BaTeF6 (Fdd2): calculated and measured properties

### Volume
| source | value | notes |
|---|---|---|
| r2SCAN | 16.12 Å³/atom | calculated |
| PET-OMat-S (machine-learned potential) | 17.28 Å³/atom | calculated |
| r²SCAN+rVV10 | 15.61 Å³/atom | calculated |
| PBEsol | 15.83 Å³/atom | calculated |
| lab | 16.11 Å³/atom | diffraction |